At the revPBE+D3(BJ) level, Cu₃In₂GaSe₆ (P4̄m2) (remark: without LO-TO splitting) shows a highest zone-center phonon frequency of 241 cm⁻¹. According to WC, AlTaO₄ (Cmmm) (under +3.6% shear between [100] and [001]) (remark: without LO-TO splitting) has a highest zone-center phonon frequency of 847 cm⁻¹. At the SevenNet-l3i5 (machine-learned potential) level, TiSiO4 (R-3m) (remark: without LO-TO splitting) shows a highest zone-center phonon frequency of 1133 cm⁻¹. At the CHGNet 0.3.0 (machine-learned potential) level, cubic LaAlO3 (Pm-3m) (+2.4% biaxial strain in the (001) plane) (remark: without LO-TO splitting) shows a highest zone-center phonon frequency of 650 cm⁻¹. According to MACE-MPA-0 (machine-learned potential), Ti₃C₂Ge (P6₃/mmc) (ε_biax = +1.5% in the (0001) plane) (remark: without LO-TO splitting) has a highest zone-center phonon frequency of 652 cm⁻¹. In experiments on unstrained Ti3C2Ge (P63/mmc), the highest zone-centre phonon is 664 cm⁻¹ (highest Raman-active mode, A1g, Raman spectroscopy). At the BLYP+D3(BJ) level, NaNO₂ (Imm2) (remark: without LO-TO splitting) shows a highest zone-center phonon frequency of 1264 cm⁻¹. In experiments on NaNO2 (Imm2), the highest zone-centre phonon is 1320 cm⁻¹ (ferroelectric, 298 K, nu1 internal mode, A1; only TO frequencies listed). At the GGA-PBEsol level, PtNiSi (F4̄3m) (remark: without LO-TO splitting) shows a highest zone-center phonon frequency of 280 cm⁻¹. According to GGA-PBEsol, rocksalt TaC (+3% [001] uniaxial strain, lateral dimensions fixed) (remark: without LO-TO splitting) has a highest zone-center phonon frequency of 560 cm⁻¹. At the r²SCAN level, xenotime YPO₄ (under +4.5% shear between [100] and [001]) (remark: without LO-TO splitting) shows a highest zone-center phonon frequency of 1060 cm⁻¹. Measurements on unstrained YPO4 (I41/amd) find a highest zone-centre phonon of 1058 cm⁻¹ (Raman). According to GGA-PBEsol, antifluorite Mg₂Sn (remark: without LO-TO splitting) has a highest zone-center phonon frequency of 238 cm⁻¹. When Mg2Sn (Fm-3m) is measured, the highest zone-centre phonon is 221 cm⁻¹ (antifluorite, ceramic, 300 K, Raman spectroscopy). According to PET-OMat-S (machine-learned potential), CrTiMoN₃ (P3m1) (remark: without LO-TO splitting) has a highest zone-center phonon frequency of 563 cm⁻¹. According to rigid-ion Morse (force field), SnSiO4 (Cmmm) (-1.5% biaxial strain in the (001) plane) (remark: without LO-TO splitting) has a highest zone-center phonon frequency of 973 cm⁻¹. According to r²SCAN, AlCu (P6̄m2) (remark: without LO-TO splitting) has a highest zone-center phonon frequency of 316 cm⁻¹. At the PET-OMat-S (machine-learned potential) level, SrPt₂BiP (I4mm) (remark: without LO-TO splitting) shows a highest zone-center phonon frequency of 224 cm⁻¹. According to SevenNet-l3i5 (machine-learned potential), Zn₃Ge₃As₄F₄ (Imm2) (remark: doubtful: it relaxed to a cell whose proportions differ from the given one's by over 8%; without LO-TO splitting) has a highest zone-center phonon frequency of 354 cm⁻¹. At the GGA-PBE level, MgZnSe₂ (P3m1) (remark: without LO-TO splitting) shows a highest zone-center phonon frequency of 281 cm⁻¹.